MS1 run on CoNi4Al5 (P3m1), at 8 GPa finished: net magnetic moment = 0.2 μB per atom
r2SCAN meta-GGA run on ErNiSb (F-43m), on the lattice of ErNiBi finished: net magnetic moment = 1.0 μB per atom
LDA+U+SOC run on Pb2Nd2ZnW2O12 (R-3) finished: net magnetic moment = 0.3 μB per atom
DFT (PBEsol) run on Co3Pt4Cu5 (P3m1), -0.75% uniaxial strain along [11-20] finished: net magnetic moment = 0.5 μB per atom
r2SCAN+rVV10 run on CoZr4N5 (I4/m), spins alternating (101) planes finished: net magnetic moment = 0.0 μB per atom
DFT (PBEsol) run on Ti2Co7 (Fmmm) finished: net magnetic moment = 0.8 μB per atom
r2SCAN meta-GGA run on Mo6Co7 (R-3m) finished: net magnetic moment = 0.9 μB per atom
HSE06 hybrid DFT run on Fe2GaSi (P4/mmm) finished: net magnetic moment = 0.0 μB per atom
vdW-DF2 run on Fe2CoNi (I4/mmm) finished: net magnetic moment = 1.8 μB per atom
rev-vdW-DF2 run on TiFeIr6 (P-6m2) (remark: not the ground state) finished: net magnetic moment = 0.3 μB per atom
r2SCAN meta-GGA run on CdCeCu2 (P63/mmc) finished: net magnetic moment = 0.3 μB per atom
LDA+U run on DyInCu3Au (R3m) finished: net magnetic moment = 0.8 μB per atom
DFT-LDA run on half-Heusler UPtSn finished: net magnetic moment = 0.7 μB per atom
TM run on TlRuCrO6 (P312) finished: net magnetic moment = 0.5 μB per atom
DFT (PBEsol) run on MnFe4Pt4Ni (P4mm) finished: net magnetic moment = 1.7 μB per atom
r2SCAN meta-GGA run on Y2Fe3Al (R-3m) finished: net magnetic moment = 0.0 μB per atom
HLE17 run on BaLuFe2O5 (P4/mmm) finished: net magnetic moment = 1.0 μB per atom
DFT (PBEsol) run on Rh2CoSb (I4/mmm) finished: net magnetic moment = 0.5 μB per atom [observed: saturation moment per atom = 0.65 μB (tetragonal D0_22 Heusler, single crystal, 2 K, magnetometry)]
DFT-LDA run on LiMnAs (P4/nmm) (remark: not the ground state) finished: net magnetic moment = 0.5 μB per atom
DFT (PBEsol) run on CePd2Al3In5 (Cm) finished: net magnetic moment = 0.1 μB per atom
DFT (PBEsol) run on CoFe (Cmme) finished: net magnetic moment = 2.1 μB per atom [observed: CoFe (phase not stated): saturation moment per atom = 2.4 μB (293 K)]
r2SCAN meta-GGA run on Co2NiAgAl4 (Pmm2) finished: net magnetic moment = 0.2 μB per atom
optB86b-vdW run on HfVCr2N2 (Amm2), on the lattice of HfVMo2N2 finished: net magnetic moment = 0.5 μB per atom
DFT-LDA run on CrPt (Pmma), -3% biaxial strain in the (001) plane finished: net magnetic moment = 0.0 μB per atom
PBEsol+U run on NiO (R-3m), +0.75% uniaxial strain along [1-100] finished: net magnetic moment = 0.0 μB per atom
DFT (PBEsol) run on Pu2SOF2 (P-4m2), P-4m2 order with 67% unlike pairs finished: net magnetic moment = 1.7 μB per atom
r2SCAN+D3(BJ) run on VSeS (Pm) finished: net magnetic moment = 0.3 μB per atom
DFT (PBEsol) run on Co4Pt (I4/m), spins parallel finished: net magnetic moment = 1.4 μB per atom
HSE12s run on Ag4Ni4Bi (I4/mmm), on the lattice of Ag4Cd4Bi finished: net magnetic moment = 0.5 μB per atom
DFT (PBEsol) run on CoNi (P-3m1) finished: net magnetic moment = 1.1 μB per atom [observed: Co0.5Ni0.5 (alloy, Fm-3m): saturation moment per atom = 1.14 μB]
DFT (PBEsol) run on Heusler FeCo2In (Fm-3m) finished: net magnetic moment = 1.3 μB per atom
SOGGA run on Co2PtNi (Amm2), -4.5% biaxial strain in the (100) plane finished: net magnetic moment = 1.1 μB per atom